First-principles data

Calculations on MoSSe (Cm) with r2SCAN+rVV10 yield a cell volume per atom of 19.4 Å^3/atom. With LDA, we obtain for Zn<sub>2</sub>GeS<sub>4</sub> (I-42m, tetragonal) a cell volume per atom of 19.8 Å^3/atom. Calculations on SnPbSi<sub>3</sub>Ge<sub>5</sub> (Cm, monoclinic) with PBEsol yield a cell volume per atom of 24.3 Å^3/atom. With PET-OMAD-S (machine-learned potential), we obtain for Pt<sub>6</sub>Ta<sub>2</sub>Si (P-6, hexagonal) a cell volume per atom of 15.4 Å^3/atom. Calculations on CoCuSn<sub>2</sub> (P-3m1, trigonal) with PET-OMat-S (machine-learned potential) yield a cell volume per atom of 18.1 Å^3/atom. Calculations on SnSiGe<sub>2</sub> (R3m, rhombohedral) with PET-MAD-S 1.6 (machine-learned potential) yield a cell volume per atom of 25.0 Å^3/atom. Calculations on PdNi (P-6m2, hexagonal) with MACE-MPA-0 (machine-learned potential) yield a cell volume per atom of 13.4 Å^3/atom. Calculations on In<sub>2</sub>GaPAs<sub>2</sub> (P3m1, trigonal) with PBE yield a cell volume per atom of 26.7 Å^3/atom. Calculations on Ca<sub>2</sub>ZnBN<sub>3</sub> (I4/mmm, tetragonal) with MACE-MPA-0 (machine-learned potential) yield a cell volume per atom of 13.8 Å^3/atom. With SevenNet-0 (machine-learned potential), we obtain for SrMn<sub>2</sub>As<sub>2</sub> (P-3m1, trigonal) (remark: not the ground state) a cell volume per atom of 21.0 Å^3/atom. With PBEsol, we obtain for PdNi<sub>3</sub> (Pmmn, orthorhombic) a cell volume per atom of 11.5 Å^3/atom. With PET-OMAD-S (machine-learned potential), we obtain for Re<sub>2</sub>CrMoO<sub>12</sub> (I4/mmm, tetragonal) a cell volume per atom of 12.9 Å^3/atom. With PET-OMAD-S+D3(BJ) (machine-learned potential), we obtain for TeSe<sub>11</sub> (C2, monoclinic) (remark: doubtful: it relaxed to a cell whose proportions differ from the given one's by over 8%) a cell volume per atom of 23.0 Å^3/atom. Calculations on RuO2 (Pa-3) with PET-OMat-S (machine-learned potential) yield a cell volume per atom of 9.7 Å^3/atom. As measured, RuO2 (P42/mnm) has a volume of 10.46 Å³/atom (diffraction). Calculations on In<sub>2</sub>GaAlN<sub>4</sub> (Cm, monoclinic) with PBEsol yield a cell volume per atom of 13.1 Å^3/atom. Calculations on Cd<sub>4</sub>Te<sub>3</sub>S (P-43m, cubic) with LAK yield a cell volume per atom of 34.5 Å^3/atom.